Calculated properties

r2SCAN+rVV10 predicts that the (100) surface of La3AlC (space group Pm-3m) has an E_surf of 0.86 J m⁻².
LDA predicts that the (312) surface of tetragonal Zr2Ge (space group I4/mcm) has an E_vac − E_F of 3.96 eV.
r2SCAN+rVV10 gives the (012) surface of orthorhombic MgSnAsP (space group I2_12_12_1) an E_surf of 0.86 J m⁻².
r2SCAN+D4 gives the (10-3) surface of monoclinic VS3 (space group P2_1/m) an E_surf of 0.27 J m⁻².
r2SCAN gives ZrTiPd (space group P4/nmm) a bulk modulus B of 138 GPa.
HSE06+D3 gives hexagonal MnW7S16 (space group P-6m2) a maximum local magnetic moment of 3.36 μ_B and a saturation magnetisation μ_0M_s of 0.03 T.
r2SCANh predicts that monoclinic LuY7Ta24N48 (space group Cm) has a calculated E_g (with SOC) of 1.38 eV, a mass density of 10.70 g/cm^3 and an energy relative to competing phases of 58 meV/atom.
r2SCAN+U predicts that the (100) surface of monoclinic NaCu(SO4)F (space group C2/c) has an E_surf of 0.20 J m⁻².
r2SCAN gives the (130) surface of orthorhombic TmAuAl2 (space group Cmcm) an E_surf of 1.38 J m⁻².
r2SCAN gives tetragonal ordered CoGa0.5Al0.5 (space group P4/mmm) an average volume per atom of 11.5 A^3/atom.
r2SCAN+rVV10 predicts that tetragonal LaPdBi2 (space group P4/nmm) has a net magnetization of 0.00 μB/atom.
r2SCAN predicts that trigonal Bi2CoO6 (space group P321) (remark: the magnetic order is undecided) has a net magnetization of 0.02 μB/atom.
r2SCAN predicts that Y3InN (space group Pm-3m) has a bulk modulus B of 92 GPa.
PBEsol predicts that rhombohedral Fe8Al3 (space group R-3m) has a mass density of 7.05 g/cm^3, an energy relative to competing phases of 18 meV/atom and a density of states at the Fermi energy of 0.90 per eV per atom.
r2SCAN gives the (201) surface of tetragonal CaNi2SiP (space group P4/nmm) (without spin polarization) an E_surf of 1.43 J m⁻².
r2SCAN predicts that orthorhombic HfNbC (space group Pnma) has a modulus of rigidity of 119 GPa and a Young's modulus of 296 GPa.
r2SCAN gives rhombohedral Cs3Ag3Bi2 (space group R-3m) (remark: with most of the surface rearranged) an area-averaged γ of the equilibrium crystal shape (ECS) of 0.25 J m⁻², a surface area fraction of the dominant form on the equilibrium crystal shape of 40 %, an ECS flatness of 1.78, an equilibrium crystal shape (ECS) elongation of 1, an ECS sphericity of 0.86 and an E_f of a 5 nm nanoparticle of -0.262 eV/atom.
r2SCAN+rVV10 predicts that monoclinic MgCd2Te3 (space group Cc) has a modulus of rigidity of 13 GPa and a Young's modulus of 36 GPa.
r2SCAN+rVV10 predicts that rhombohedral ordered PbTe0.5Se0.5 (space group R-3m) has a mass density of 8.17 g/cm^3, an energy relative to competing phases of 8 meV/atom and a cohesive energy of 3.40 eV/atom.
r2SCAN+U, scaled to measurement gives orthorhombic MgBeSe2 (space group Pna2_1) an E_em(Mn²⁺) from r²SCAN+U of 2.29 eV.
r2SCAN predicts that the (110) surface of orthorhombic CeMg2Rh (space group Cmcm) has an E_surf of 1.16 J m⁻².
r2SCAN gives wolframite-type manganese(II) molybdate an average volume per atom of 11.2 A^3/atom. Experimentally, MnMoO4 (C2/m) has a volume of 14.23 Å³/atom (diffraction).
r2SCAN+rVV10 gives a neutral Se vacancy in Cu2CdIn2Se5 (space group Cm) (Se-rich) an E_form of 2.30 eV.
a search for hops corrected in HSE06 (with a learned potential, which alone relaxed some or all structures) predicts that tetragonal Mg3MnO4 (space group I4/mmm) has a HSE06-calculated migration energy E_m of Cu_i along the easiest route of 0.26 eV.